According to DD-r²SCANH, Cs2Pt3Se4 (Fmmm, orthorhombic) has a computed bandgap energy of 2.50 eV.
At the HSE06 level, Sn2Pb3Se2Te3 (R3m) (remark: doubtful: it includes the strain energy of another functional's geometry) shows a ΔEf of -0.44 eV atom⁻¹.
At the rev-vdW-DF2 level, SiBr4 (I-42m) shows a volume per atom of 33.7 A^3/atom. In the lab, SiBr4 (P21/c) shows a volume of 33.91 Å³/atom (147 K, diffraction).
According to r²SCAN+rVV10, ordered In0.75Al0.25As (R3m, rhombohedral) (remark: doubtful: it includes the strain energy of another functional's geometry) has a ΔEf of -0.40 eV atom⁻¹.